DFT results

SnPbCa₂O₆ [I4/m], at 6 GPa / PBE+D3 (remark: doubtful) / hole mass (harmonic mean over directions): 1.566 m_e
C40 VSi₂ [P6₄22] / r2SCAN meta-GGA / volume: 12.5 Å³/atom; vs expt.: volume = 12.82 Å³/atom (diffraction)
KRbSeBr6 [I-4m2] / GGA-PBE / volume: 34.7 Å³/atom
Sb₂S₃, 2D sheet / GGA-PBEsol / hole mass (harmonic mean over directions): 2.207 m_e
AlGaNAs [Pmm2], +5.4% shear strain between [001] and [100] / GGA-PBE / mean distance to the nearest neighbour: 2.104 Å / shortest distance from N to its first shell of neighbours: 1.965 Å / longest distance from N to its first shell of neighbours: 2.115 Å
Mo₂W [Fmmm], +2% uniaxial strain along [001] / GGA-PBEsol (remark: doubtful) / energy relative to the unstrained cell: 5.875 meV/atom
ZrCo2NiGe4 [Pm], on the lattice of ZrPt2NiGe4 / GGA-PBEsol / density of states within about 0.2 eV of the Fermi level: 0.620 states/eV per atom
ordered Hf₀.₂₅Ti₀.₇₅Ge₀.₅Si₁.₅ [P2], at 3 GPa / DFT-LDA / density of states within about 0.4 eV of the Fermi level: 0.358 states/eV per atom
ordered Hf₀.₂₅Zr₀.₅Ti₀.₂₅O₂ [Pm], +1.2% uniaxial strain along [100] / GGA-PBEsol / mean electron effective mass: 1.15 m_e
LaCo2B2 [I4/mmm] / MS2 / calculated band gap: 0.00 eV; vs expt.: band gap = 0 eV (metallic, no gap)
Mg2NiCd2Zn [F222], +2% uniaxial strain along [100], other dimensions held / r2SCAN meta-GGA / mean distance to the nearest neighbour: 2.649 Å / shortest distance from Cd to its first shell of neighbours: 2.706 Å / longest distance from Cd to its first shell of neighbours: 3.564 Å
Mn₅PbSeTe₅ [P3m1] / GGA-PBE (remark: doubtful) / density of states within about 0.4 eV of the Fermi level: 0.335 states/eV per atom / spin polarisation near the Fermi level: -27.84 %